B2 SmTl: calculated and measured properties

Lattice constant a: calculated: GGA-PBEsol 3.875 Å | experiment: 3.813 Å (CsCl type, 298 K); 3.83 Å (diffraction)
Volume: calculated: r²SCAN 28.32 Å³/atom; PET-OMat-S (machine-learned potential) 28.85 Å³/atom; SevenNet-l3i5 (machine-learned potential) 28.92 Å³/atom; GGA-PBE 28.8 Å³/atom; GGA-PBEsol 29.07 Å³/atom | experiment: 28.09 Å³/atom (diffraction)